Computed values

triclinic GaAsO4·H2O in No. 2; the RPA on the volume (on r2SCAN's orbitals); volume by the RPA: 9.49 Å³ per atom
Cd4Se3S in Pmn21; DFT-HSE06; computed least direct gap: 1.72 eV; computed band gap with spin-orbit coupling: 1.62 eV
tetragonal LiSrN in No. 131; DFT-r2SCAN; formation energy: -0.6 eV/atom
cubic Ni7O8 in No. 225; r2SCAN+U; largest atomic moment: 1.66 μB; magnetisation: 0.00 T; lead of parallel spins over the best other order: -107 meV per magnetic atom
monoclinic As2TeS2 in No. 5; AMSET (on r2SCAN's bands); mobility of electrons in the cell: 57.6 cm²/(V s); mobility of holes in the cell: 13.1 cm²/(V s)
trigonal NaSbTeO6 in No. 163; DFT-r2SCAN; density: 5.06 g/cm³; energy above competing phases: -51 meV/atom; cohesive energy: 4.01 eV/atom
rhombohedral ZnIn2SnO6 in No. 146; DFT-r2SCAN; volume: 12 Å³/atom
orthorhombic lithium magnesium nitride; DFT-HSE06; computed least direct gap: 3.48 eV [expt.: LiMgN (alloy, Fm-3m): band gap = 3.2 eV (photoacoustic spectroscopy)]
monoclinic Ta2V2C3 in No. 12, (001) slab; DFT-r2SCAN; work function: 3.8 eV
orthorhombic Li2CdGeS4 in No. 31, (230) slab; r2SCAN+rVV10; surface energy: 0.4 J/m2
Sc4GeN3 in P63/mmc; r2SCAN+rVV10; magnetic moment: 0.0 μB/atom
Zr4TiN5 in I4/m, (001) surface; DFT-r2SCAN; surface energy: 1.5 J/m2
rhombohedral AlGeSe in No. 166; rev-vdW-DF2; magnetic moment: 0.0 μB/atom
monoclinic NiCoS4 in No. 14; DFT-r2SCAN; volume: 15 Å³/atom
cubic FeCo7 in No. 225; r2SCAN+DMFT at 600 K with a fixed double counting, paramagnetic; paramagnet's gap by DMFT: 0.0 eV; largest instantaneous local moment along one axis by DMFT: 2.33 μB; paramagnet's largest lasting local moment along one axis by DMFT: 1.70 μB
hexagonal ScNi5 in No. 191, (11-21) slab; DFT-r2SCAN; work function: 4.4 eV